Simulation summary

DFT (PBEsol) run on cubic NbNiCo4 in F-43m, cubic finished: volume = 11.5 Å³ per atom
r2SCAN meta-GGA run on tetragonal MgZn2O3 in I-4m2, tetragonal finished: computed band gap = 1.96 eV [experimental value: MgZn2O3 (alloy, P63mc): band gap = 3.99 eV (film, optical transmission)]
r2SCAN meta-GGA run on orthorhombic Al3B2Sb5 in Imm2, orthorhombic finished: density = 4.809 g/cm³, mean distance to the nearest neighbour = 2.430 Å, lattice constant a = 4.076 Å, lattice constant b = 20.85 Å, lattice constant c = 5.780 Å, mean distance from the Sb site to its first shell of neighbours = 2.480 Å
DSH run on trigonal In3Al3Sb2As4 in P3m1, trigonal finished: computed band gap = 0.99 eV
DFT-LDA run on tetragonal Mg2PbGeAs4 in I-4, tetragonal (remark: doubtful: it includes the strain energy of another functional's geometry) finished: energy of formation = -0.17 eV per atom
rVV10 run on monoclinic ordered LaSe0.25S0.75At in Cm, monoclinic finished: hole mass (harmonic mean over directions) = 0.588 m_e, shear modulus (Hill average) = 10.72 GPa, Young's modulus (Hill average) = 28.43 GPa, highest zone-centre vibration of the computed cell = 260.8 cm⁻¹, energy of mixing from LaSAt and LaSeAt in the R-3m structure = 5.319 meV/atom, Poisson's ratio (Hill average) = 0.326
r2SCAN meta-GGA run on ZnSiF6 in Fm-3m finished: volume = 12.6 Å³ per atom
DFT (PBEsol) run on monoclinic Pb6SSe5 in C2/m, monoclinic, biaxial ε∥ = -1%, (100) plane finished: lowest optical phonon at the zone centre (negative if imaginary) = 43.29 cm⁻¹
HSE06 hybrid DFT run on orthorhombic ordered BaSe0.25Te0.75 in Cmmm, orthorhombic (remark: without LO-TO splitting) finished: top optical phonon = 121 cm⁻¹
r²SCAN+D3(BJ)-ATM run on triclinic WTeCl4 in P-1, triclinic finished: volume = 28.1 Å³ per atom
DFT (PBEsol) run on rhombohedral ordered Ga1.5Al0.5O3 in R-3, rhombohedral finished: highest zone-centre vibration of the computed cell = 741.9 cm⁻¹
HSE06 hybrid DFT run on monoclinic BaSr4N2O2 in C2/m, monoclinic (remark: without LO-TO splitting) finished: top optical phonon = 449 cm⁻¹
PET-MAD-S 1.6 (machine-learned potential) run on tetragonal K3AuI2 in I4/mmm, tetragonal finished: shear modulus (Hill average) = 6.68 GPa, Young's modulus (Hill average) = 16.91 GPa, elastic constant C11 = 20.81 GPa, elastic constant C12 = 12.68 GPa, elastic constant C13 = 2.61 GPa, elastic constant C33 = 30.87 GPa
DFT-LDA run on orthorhombic ordered In0.8Ga0.2P0.8Sb0.2 in Imm2, orthorhombic, under 6 GPa pressure finished: computed band gap = 0.42 eV
DFT (PBEsol) run on tetragonal Hg2AgInSe4 in I-42m, tetragonal finished: volume = 28.1 Å³ per atom
DFT-LDA run on tetragonal WMo2Pt in P4/mmm, tetragonal finished: volume = 14.9 Å³ per atom
DFT (PBEsol) run on BaMgCu2Si2 in P-3m1 finished: density of states within about 0.2 eV of the Fermi level = 0.476 states/eV per atom, shear modulus (Hill average) = 47.33 GPa, Young's modulus (Hill average) = 117.0 GPa, elastic constant C11 = 158.6 GPa, elastic constant C12 = 44.26 GPa, elastic constant C13 = 36.77 GPa
r2SCAN meta-GGA run on rhombohedral La4Mg3Ga in R-3m, rhombohedral, uniaxially strained by -1.5% along [1-100] finished: mean transverse strain = 0.383 %
Tersoff (force field) run on rhombohedral Ge3Si11 in R3m, rhombohedral finished: lowest optical phonon at the zone centre (negative if imaginary) = 55.27 cm⁻¹
DD-RSH-CAM run on trigonal AgScS2 in P3m1, trigonal, constrained to the AgAlS2 lattice finished: computed band gap = 2.02 eV
HSE06 hybrid DFT run on tetragonal Ag2HgZrTe4 in I-42m, tetragonal finished: computed smallest direct gap = 1.143 eV
r²SCAN+D3(BJ) run on triclinic HgGaI4 in P-1, triclinic finished: computed band gap = 2.24 eV
PBE0+SOC run on Ga2Al5P4Sb3 in R3m, +3% biaxial strain in the (11-20) plane finished: energy relative to the unstrained cell = 20.27 meV/atom, mean in-plane stress, positive in tension = 4.388 GPa
r2SCAN meta-GGA run on LiFeZrSnO6 in R3 (remark: not the ground state) finished: mean electron mass = 3.52 electron masses
HISS run on tetragonal Pb2TiNbO6 in P4/mmm, tetragonal, biaxial ε∥ = -1%, (001) plane finished: computed band gap = 0.00 eV
r²SCAN+rVV10 run on monoclinic CuBi2CrO6 in C2/m, monoclinic finished: volume = 11.9 Å³ per atom
r2SCAN meta-GGA run on LaCrSi2 in Cmcm (remark: not the ground state) finished: density = 5.206 g/cm³, mean distance to the nearest neighbour = 2.631 Å, lattice constant a = 4.275 Å, lattice constant b = 17.84 Å, lattice constant c = 4.133 Å, mean distance from the Cr site to its 4 nearest neighbours = 2.490 Å
r2SCAN meta-GGA run on tetragonal HfSb2 in P4/nmm, tetragonal finished: resistivity from phonons at 300 K (in the basal plane) = 25.07 μΩ cm, resistivity from phonons at 300 K (along c) = 158.3 μΩ cm, electron-phonon coupling constant λ = 0.647, electrons' mean free path at 300 K = 6.498 nm
mBJ run on SrCO3 in Ama2 finished: mean electron mass = 2.09 electron masses
MACE-MPA-0 (machine-learned potential) run on trigonal Sc3C2 in P-3m1, trigonal, under 5 GPa pressure finished: volume = 15.1 Å³ per atom
r2SCAN meta-GGA run on Si3CO8 in P1 finished: mean electron mass = 0.59 electron masses
PET-OMAD-S+D3(BJ) (machine-learned potential) run on tetragonal ordered Ga0.2Al0.8Sb in I-4m2, tetragonal finished: lowest optical phonon at the zone centre (negative if imaginary) = 48.44 cm⁻¹, mean lattice thermal conductivity at 300 K = 28.29 W/(m K), lattice thermal conductivity across the c axis at 300 K = 31.48 W/(m K), mean lattice thermal conductivity at 300 K with a single isotope of each element = 28.76 W/(m K)